Calculated properties

Crystal	Space group	Method	Result	measured
Nb4Ru5In	P4/mmm, No. 123	r2SCAN	ρλ product along the least favorable axis 70.4 ×10⁻¹⁶ Ω m²; degree of spin polarization of the current 11 %	-
BaFePu2N4	Cmcm, No. 63	r2SCAN	ρλ product along the least favorable axis 438 ×10⁻¹⁶ Ω m²; degree of spin polarization of the current 100 %	-
RbLuZnS3	Cmcm, No. 63	r²SCAN+rVV10	second-order elastic constant C11 94.5 GPa; second-order elastic constant C12 18.8 GPa; second-order elastic constant C13 15.3 GPa; second-order elastic constant C22 46.2 GPa; second-order elastic constant C23 12.0 GPa; second-order elastic constant C33 108 GPa	-
Rb(O2)2	Cmce, No. 64	HSE06	calculated single-spin-channel band gap 7.16 eV	-
WRh5Pt6	Immm, No. 71	r2SCAN	imaginary part of the dielectric constant due to interband transitions at 0.5 eV 219; imaginary part of the dielectric constant due to interband transitions at 0.75 eV 118; imaginary part of the dielectric constant due to interband transitions at 1 eV 76; imaginary part of the dielectric constant due to interband transitions at 1.25 eV 62; imaginary part of the dielectric constant due to interband transitions at 1.5 eV 49; imaginary part of the dielectric constant due to interband transitions at 2 eV 35	-
MgZrCu4	F-43m, No. 216	r2SCAN	second-order elastic constant C11 191 GPa; second-order elastic constant C12 96.8 GPa; second-order elastic constant C44 73.0 GPa	-
Rb3WCl2F6	P-3m1	r²SCAN+U	average volume per atom 22.3 Å³ per atom	-
La2NiPtSi4	Amm2	r2SCAN	imaginary part of the dielectric constant due to interband transitions at 3 eV 9.6; imaginary part of the dielectric constant due to interband transitions at 5 eV 9.8	-
Mg5Au2In2	Cmce, No. 64	r2SCAN	partial DOS of Au 5d states at E_F per eV and Au atom 0.038; partial DOS of In 5s states at E_F per eV and In atom 0.092; partial DOS of In 5p states at E_F per eV and In atom 0.65	-
BaCuScS3	Cmcm, No. 63	r2SCAN	calculated energy gap 1.06 eV	band gap 2.06 eV (powder, diffuse reflection spectroscopy)
weberite-type Ba2U2O7	-	r²SCAN+U	ΔE_hull 0.0 meV per atom; ρ 7.50 g/cc	-
TlIO4	I41/a	r2SCAN	number of electrons in occupied 2p states per O atom 4.8; mean energy of the filled oxygen 2p states measured from the valence band edge -2.52 eV	-
BaGe5	Imma	r2SCAN	average Bader volume per Ba atom 28.0 Å3; average Bader volume per Ge atom 23.0 Å3	-
CsLi2I3	P-4m2	r²SCAN+rVV10	E_f -1.51 eV/atom	-
TlSrIO6	P312	r2SCAN	average Bader charge of Tl 1.68 e; average Bader charge of Sr 1.72 e; average Bader charge of I 3.62 e; average Bader charge of O -1.17 e	-
K3La2BiS6	C2/m, No. 12	r²SCAN+rVV10	elastic shear modulus 25.5 GPa; E 64.0 GPa; Poisson's ratio (μ) 0.25; ρ 3.93 g/cc; K 42.6 GPa; universal anisotropic index 0.67	-